| Crystal | Symmetry | Case | Method | Remark | Result | expt. |
|---|---|---|---|---|---|---|
| K14(Se3)(PO4)4 | P1 | - | HSE06 | - | calculated least direct gap 2.22 eV; calculated band gap with spin-orbit coupling 2.00 eV | - |
| cadmium molybdenum telluride CdMoTe2 | Pm | - | r2SCAN+rVV10 | - | net moment 0.00 μB per atom | - |
| manganese tungsten nitride MnWN2 | P6_3/mmc | - | r2SCAN | - | bulk modulus 275 GPa | - |
| lithium iron nitride LiFe4N4 | P-43m | (100) surface | r2SCAN | - | surface energy 1.02 J/m² | - |
| GdBi3O6 | C2/c | - | r2SCAN+rVV10 | - | largest atomic moment 6.87 μB; magnetisation 0.00 T; lead of parallel spins over the best other order -1 meV per magnetic atom | - |
| antifluorite Ca2Si | - | (111) surface | r2SCAN | - | ionization potential 2.88 eV | - |
| chromium phosphide CrP4 | P2_1/c | - | r2SCAN+rVV10 | - | volume 16.0 Å³ per atom | - |
| intermetallic PtGa | P6_3/mmc | - | r2SCAN | - | volume 16.8 Å³ per atom | - |
| ordered PdSe0.5S0.5 | C2/c | - | r2SCAN+rVV10 | - | calculated band gap 0.55 eV | - |
| Ag3BiFe4O12 | Im-3 | (111) surface | r2SCAN | may be polar | surface energy 1.06 J/m² | - |
| CuSO4 | C2/c | - | r2SCAN+U | - | largest atomic moment 0.76 μB; magnetisation 0.00 T; lead of parallel spins over the best other order -10 meV per magnetic atom | CuSO4 (Pnma): ordered moment = 1 μB (for Cu, roughly, by neutron diffraction) |
| Cd3PtO6H6F2 | C2/m | - | derived from G0W0@HSE06 | - | widening of HSE06's gap by G0W0 1.63 eV | - |
| nickel zirconium fluoride NiZrF7 | P2_1 | - | r2SCAN+U+rVV10 | - | energy of formation -3.02 eV per atom | - |
| gadolinium nickel oxide Gd2Ni2O5 | Pmc2_1 | - | r2SCAN+U | the magnetic order is undecided | net moment 0.00 μB per atom | - |
| CrBF6 | P-1 | - | r2SCAN+U | - | energy of formation -3.02 eV per atom | - |
| nickel titanium molybdenum oxide NiTiMoO6 | Pbcn | - | r2SCAN+U | - | density 5.22 g/cm³; energy above competing phases 84 meV/atom | - |
| cesium iron molybdenum oxide CsFeMoO5 | Pnma | - | r2SCAN+U | - | shear modulus 11 GPa; Young's modulus 27 GPa | - |
| ZnAgCoMoVSi | P1 | - | r2SCAN | - | density 8.44 g/cm³; energy above competing phases 94 meV/atom; cohesive energy 4.24 eV/atom; states at Fermi level 0.49 per eV per atom | - |
| gallium ruthenium oxide Ga2RuO7 | P-1 | - | r2SCAN+rVV10 | - | energy of formation -1.39 eV per atom | - |
| calcium lanthanum zirconium selenide CaLa2ZrSe6 | P2_1/c | - | r2SCAN | - | net moment 0.00 μB per atom | - |
| titanium vanadium phosphide Ti2V3P5 | P6_3/mmc | no spin | r2SCAN+rVV10 | - | energy of formation -1.01 eV per atom | - |
| ordered NiSe0.5S0.5 | R-3m | - | r2SCAN+rVV10 | - | volume 14.9 Å³ per atom | - |
| cesium barium iodide Cs2BaI4 | C2 | - | HSE06 | - | calculated least direct gap 4.66 eV | - |
| chromium manganese aluminum carbide CrMnAlC | Pmma | (100) surface | r2SCAN | - | surface energy 2.06 J/m² | - |